At the r2SCAN meta-GGA level, cubic ordered Ba₀.₅Sr₀.₅GeO₃ (Fm-3m, cubic) shows a theoretical band gap of 0.30 eV.

According to r2SCAN meta-GGA, Ba2MgB6O12 (R-3) has a volume of 11.4 Å³/atom. In the lab, it shows a volume of 11.57 Å³/atom (293 K, diffraction).

At the HSE06 hybrid DFT level, Tm2S3 (R-3) (remark: 4f levels left out) shows a theoretical band gap of 3.20 eV. Experiment gives Tm2S3 (cubic) a band gap of 2.43 eV.

At the r2SCAN meta-GGA level, triclinic ordered Cs₀.₅Li₀.₅AsO₃ (P1, triclinic) shows a density of 3.89 g/cm³, an energy above competing phases of 40 meV/atom and a cohesive energy of 4.16 eV/atom.

At the r2SCAN+D4 level, monoclinic LiOH·H₂O (P2, monoclinic) shows a volume of 6.7 Å³/atom. In experiments on LiH3O2 (C2/m), the volume is 7.59 Å³/atom (diffraction).

At the r2SCAN meta-GGA level, YAlTeO6 (P312) shows a density of 5.28 g/cm³ and a cohesive energy of 5.60 eV/atom.

According to HSEsol, tetragonal LiYTe₂ (I-42d, tetragonal) has a net moment of 0.00 μB/atom.

According to r2SCAN+rVV10, orthorhombic Rb₂PdI₅ (Cmmm, orthorhombic) has an energy of formation of -0.95 eV/atom.

At the r2SCAN meta-GGA level, orthorhombic CaWMoO₇ (Pma2, orthorhombic) shows a net moment of 0.00 μB/atom.

According to r2SCAN meta-GGA, tetragonal LaFeTh₂N₅ (I4/mcm, tetragonal) has a density of 9.24 g/cm³, an energy above competing phases of 74 meV/atom, a cohesive energy of 6.27 eV/atom and a states at Fermi level of 0.21 per eV per atom.

At the DFT (PBE) level, cubic Bi₂O₃ (bismuth oxide) (Fd-3m, cubic) shows an energy of formation of -1.14 eV/atom. As measured, Bi2O3 (P21/c) has a formation enthalpy of -577 kJ/mol (298 K).

According to r2SCAN meta-GGA, ZrAl4 (P4/nmm) has a net moment of 0.00 μB/atom.